DFT results

Measurements on CdAl2S4 (I-4) find a highest zone-centre phonon of 446.9 cm⁻¹ (single crystal, Raman scattering at room temperature). When defect chalcopyrite cadmium thioaluminate is calculated with DFT (r2SCAN) (remark: without LO-TO splitting), the top optical phonon is 449 cm-1.
When CoSe2 (space group Pnnm) (on the lattice of CoTe2) is calculated with hybrid DFT (HSE06), the largest spin moment on one atom is 1.493 μB.
We ran DFT (PBEsol) on ScGd3O (space group Pm-3m) (remark: not the ground state) and found that its elastic constant C44 is 49.13 GPa, its largest spin moment on one atom is 6.950 μB, its Poisson's ratio (Hill average) is 0.259, its longitudinal speed of sound in a polycrystal is 3.941 km/s, its transverse speed of sound in a polycrystal is 2.249 km/s and its elastic Debye temperature is 263.6 K.
When PdBaSi3 (space group Fmm2) is calculated with DFT (r2SCAN), the density of states within about 0.4 eV of the Fermi level is 0.333 states/eV per atom.
When VRhGe (space group F-43m) is calculated with LDA (VWN) (remark: doubtful: the gap is so narrow that the bands may be inverted), the hole mass (harmonic mean over directions) is 0.462 m_e.
We ran Stillinger-Weber (force field) on ordered Cd0.6Hg0.4Se (space group R3m) ((10-10) biaxial strain, ε = -0.5%) and found that its energy relative to the unstrained cell is 0.427 meV/atom and its mean in-plane stress, positive in tension is -0.493 GPa.
When LaCuSeTe (space group R-3m) is calculated with SevenNet-l3i5 (machine-learned potential) (remark: without LO-TO splitting), the top optical phonon is 174 cm-1.
We ran DFT (PBEsol) on ordered GaP0.2Sb0.8 (space group R3m) and found that its bulk modulus is 56 GPa.
When InTeS (space group Cmcm) (at 1.5 GPa) is calculated with PBEsol+D3(BJ)+SOC, the calculated band gap is 0.00 eV.
We ran DFT (PBEsol) on InSc2LuN (space group P4/mmm) (remark: without LO-TO splitting) and found that its top optical phonon is 481 cm-1.
When Ir2CaSiGe (space group I4mm) is calculated with PET-OMAD-S (machine-learned potential), the volume is 17.0 Å³/atom.
We ran DFT (PBEsol) on AuLaNaAs (space group F-43m) and found that its volume is 23.2 Å³/atom.
When CuCaSr2 (space group P4mm) is calculated with PBEsol+D3(BJ) (remark: doubtful), the density of states within about 0.2 eV of the Fermi level is 0.999 states/eV per atom and the mean Fermi velocity is 2.962 10⁵ m/s.
When ZnNaBN2 (space group I-4m2) is calculated with DFT (PBEsol), the static permittivity is 10.9.
We ran DFT (r2SCAN) on ZrHfGe2O8 (space group I-4m2) ((100) biaxial strain, ε = -1.5%) and found that its lowest optical phonon at the zone centre (negative if imaginary) is 88.05 cm⁻¹, its mean electronic relative permittivity is 4.050 and its long-wavelength refractive index (mean over directions) is 2.013.
We ran hybrid DFT (HSE06) on AlSc6N7 (space group Immm) ((001) biaxial strain, ε = -1.6%) and found that its calculated band gap is 1.05 eV.
We ran optPBE-vdW on silver metagermanate (Ag2GeO3) (space group P2_12_12_1) and found that its energy of formation is -1.00 eV/atom.
We ran RPA@r²SCAN on δ-Al3Pd2 (space group P-3m1) and found that its energy of formation is -0.81 eV/atom.
When AlInNb4C2 (space group P-6m2) is calculated with DFT (PBEsol), the volume is 14.9 Å³/atom.
We ran DFT (r2SCAN) on lanthanum tantalate (LaTaO4) (space group Cmc2_1) and found that its lowest optical phonon at the zone centre (negative if imaginary) is 54.44 cm⁻¹.
We ran vdW-DF3-opt2 on Pd2AgGa (space group P4/mmm) and found that its volume is 15.2 Å³/atom.
When Bi2Ca2Ba (space group P-3m1) is calculated with hybrid DFT (HSE06), the volume is 40.9 Å³/atom.
When AgSr2LiO4 (space group P4/mmm) is calculated with PET-OMat-S+D3(BJ) (machine-learned potential) (remark: without LO-TO splitting), the top optical phonon is 561 cm-1.
When CdCu2SiO4 (space group C2/m) is calculated with DFT (PBEsol), the lowest optical phonon at the zone centre (negative if imaginary) is 87.32 cm⁻¹.
We ran hybrid DFT (HSE06) on Nb2CuCS2 (space group P3m1) (at 10 GPa) and found that its calculated band gap is 0.00 eV.
We ran DFT (r2SCAN) on Hg3MgS2Te2 (space group R3m) ((0001) biaxial strain, ε = -2%) and found that its energy relative to the unstrained cell is 5.864 meV/atom and its mean in-plane stress, positive in tension is -1.574 GPa.
When Cu2VMoGe4 (space group P4mm) is calculated with DFT (r2SCAN), the resistivity from phonons at 300 K (along c) is 110.2 μΩ cm, the electron-phonon coupling constant λ is 0.450 and the electrons' mean free path at 300 K is 3.754 nm.
We ran DFT (r2SCAN) on WV4Ti (space group F-43m) ((001) biaxial strain, ε_∥ = +2%, ε_⊥ = 0) and found that its calculated band gap is 0.00 eV.
Experimentally, Re (P63/mmc) has a volume of 14.71 Å³/atom (diffraction). We ran DFT (r2SCAN) on rhenium (Re) (space group Pm-3n) and found that its volume is 14.9 Å³/atom.
When Al2B3N4P (space group Imm2) is calculated with TASK (remark: doubtful), the mean electron mass is 0.36 m_e.
When YScCu2 (space group Fm-3m) is calculated with PET-OMat-S (machine-learned potential), the bulk modulus is 76 GPa.
We ran MS0 on ZnHg2Pb3S6 (space group P3m1) and found that its hole mass (harmonic mean over directions) is 0.301 m_e.